We ran DFT (LDA) on TiAl (Pnma) (on the lattice of TiSi) and found that its density of states within about 0.2 eV of the Fermi level is 0.842 states/eV per atom.
We ran DFT (LDA) on MgBNi3 (Pm-3m, No. 221) (using the MgCNi3 cell parameters) and found that its density of states within about 0.2 eV of the Fermi level is 0.708 states/eV per atom and its largest spin moment on one atom is 0.000 μB.
When B2 YZn (uniaxially strained by +3% along [001]) is calculated with DFT-PBE, the density of states within about 0.2 eV of the Fermi level is 1.133 states/eV per atom, the mean Fermi velocity is 2.874 10⁵ m/s, the Drude plasma energy (mean over directions) is 4.076 eV, the Drude plasma energy (in the basal plane) is 3.822 eV, the Drude plasma energy (along c) is 4.542 eV and the resistivity times mean free path, ρλ (mean over directions) is 11.16 10⁻¹⁶ Ω m².
When Cu2Al3 (P-3m1, No. 164) (-2% biaxial strain parallel to (0001)) is calculated with DFT-PBE, the density of states within about 0.2 eV of the Fermi level is 0.235 states/eV per atom.
We ran DFT-PBE on tantalum phosphide (TaP) (P6_3/mmc, No. 194) and found that its density of states within about 0.2 eV of the Fermi level is 0.361 states/eV per atom.
When Ta3Ru2Al (P4/mmm, No. 123) is calculated with DFT (LDA), the density of states within about 0.2 eV of the Fermi level is 0.701 states/eV per atom.
When Ta2CoNi (Pmmm) is calculated with DFT (r2SCAN), the density of states within about 0.2 eV of the Fermi level is 0.939 states/eV per atom, the mean Fermi velocity is 4.116 10⁵ m/s, the Drude plasma energy (mean over directions) is 6.191 eV and the resistivity times mean free path, ρλ (mean over directions) is 6.376 10⁻¹⁶ Ω m².
When fcc iridium (Fm-3m, No. 225) is calculated with DFT-PBE, the density of states within about 0.2 eV of the Fermi level is 0.961 states/eV per atom, the mean Fermi velocity is 7.580 10⁵ m/s, the Drude plasma energy (mean over directions) is 10.38 eV and the resistivity times mean free path, ρλ (mean over directions) is 3.746 10⁻¹⁶ Ω m². In the lab, Ir (Fm-3m) shows a product of resistivity and mean free path of 3.8 10⁻¹⁶ Ω m² (film, 295 K, by Fuchs' model, Fuchs-Sondheimer fit of resistivity against thickness).
We ran DFT-PBE on hcp magnesium metal and found that its density of states within about 0.2 eV of the Fermi level is 0.432 states/eV per atom, its Drude plasma energy (mean over directions) is 7.774 eV, its Drude plasma energy (in the basal plane) is 7.597 eV, its Drude plasma energy (along c) is 8.117 eV, its resistivity times mean free path, ρλ (mean over directions) is 9.355 10⁻¹⁶ Ω m² and its resistivity times mean free path, ρλ (in the basal plane) is 9.639 10⁻¹⁶ Ω m².
When Ag2Sn (R-3m, No. 166) is calculated with revPBE, the density of states within about 0.2 eV of the Fermi level is 0.312 states/eV per atom.
We ran DFT (r2SCAN) on CsN2 (I4/mmm, No. 139) and found that its density of states within about 0.2 eV of the Fermi level is 0.647 states/eV per atom, its mean Fermi velocity is 3.714 10⁵ m/s, its Drude plasma energy (mean over directions) is 3.387 eV, its Drude plasma energy (in the basal plane) is 2.913 eV, its Drude plasma energy (along c) is 4.177 eV and its resistivity times mean free path, ρλ (mean over directions) is 18.72 10⁻¹⁶ Ω m².
When fcc gold is calculated with DFT-PBE, the density of states within about 0.2 eV of the Fermi level is 0.294 states/eV per atom and the mean Fermi velocity is 13.12 10⁵ m/s.
We ran DFT-PBEsol on copper (Cu) (Fm-3m, No. 225) (+0.8% biaxial strain parallel to (001)) and found that its density of states within about 0.2 eV of the Fermi level is 0.299 states/eV per atom, its mean Fermi velocity is 10.86 10⁵ m/s, its Drude plasma energy (mean over directions) is 9.072 eV, its Drude plasma energy (in the basal plane) is 9.080 eV, its Drude plasma energy (along c) is 9.057 eV and its resistivity times mean free path, ρλ (mean over directions) is 6.539 10⁻¹⁶ Ω m². In experiments on unstrained Cu (Fm-3m), the plasma energy is 9 eV (approximate, Drude plasma energy), the plasma energy is 8.88 eV (Drude fit to measured dielectric function) and the plasma energy is 8.4 eV (300 K, infrared Drude fit).
When TiWMoNi (F-43m, No. 216) is calculated with DFT-PBEsol, the density of states within about 0.2 eV of the Fermi level is 1.253 states/eV per atom, the mean Fermi velocity is 2.753 10⁵ m/s, the shear modulus (Hill average) is 77.12 GPa, the Young's modulus (Hill average) is 208.3 GPa, the elastic constant C11 is 301.3 GPa and the elastic constant C12 is 197.9 GPa.
When NiAs-type SnCu (uniaxially strained by +2% along [0001], zero transverse strain) is calculated with DFT (LDA), the density of states within about 0.2 eV of the Fermi level is 0.327 states/eV per atom, the mean Fermi velocity is 11.58 10⁵ m/s and the energy relative to the unstrained cell is 3.226 meV/atom.
We ran DFT (LDA) on Ti (P6/mmm) and found that its density of states within about 0.2 eV of the Fermi level is 0.979 states/eV per atom and its mean Fermi velocity is 2.452 10⁵ m/s.
We ran DFT-PBEsol on CaC2-type yttrium dicarbide ([001]–[100] shear strain: +0.75%) and found that its density of states within about 0.2 eV of the Fermi level is 0.255 states/eV per atom, its mean Fermi velocity is 9.390 10⁵ m/s, its Drude plasma energy (mean over directions) is 7.081 eV, its resistivity times mean free path, ρλ (mean over directions) is 10.07 10⁻¹⁶ Ω m², its energy relative to the unstrained cell is 0.002 meV/atom and its shear stress is 0.024 GPa.
When ScPd3 (Pm-3m, No. 221) (using the TiPd3 cell parameters) is calculated with DFT-PBEsol, the density of states within about 0.2 eV of the Fermi level is 0.684 states/eV per atom and the mean Fermi velocity is 3.722 10⁵ m/s.
When AlNbCP (P3m1, No. 156) is calculated with DFT-PBE, the density of states within about 0.2 eV of the Fermi level is 0.353 states/eV per atom and the mean Fermi velocity is 5.312 10⁵ m/s.
When NbGa2 (P6/mmm) is calculated with DFT (r2SCAN), the density of states within about 0.2 eV of the Fermi level is 0.500 states/eV per atom and the mean Fermi velocity is 4.643 10⁵ m/s.
We ran DFT (r2SCAN) on MgSnO2 (R3m) (on the lattice of MgZnO2) and found that its density of states within about 0.2 eV of the Fermi level is 0.149 states/eV per atom.
We ran WC on hcp Cd (P63/mmc) and found that its density of states within about 0.2 eV of the Fermi level is 0.221 states/eV per atom and its mean Fermi velocity is 14.15 10⁵ m/s.
When alpha-tantalum hemicarbide (P-3m1, No. 164) is calculated with WC, the density of states within about 0.2 eV of the Fermi level is 0.237 states/eV per atom and the mean Fermi velocity is 4.192 10⁵ m/s.
When MoSiC2 (P6_3mc, No. 186) (using the ZrSiC2 cell parameters) is calculated with DFT-PBE (remark: doubtful), the density of states within about 0.2 eV of the Fermi level is 0.439 states/eV per atom.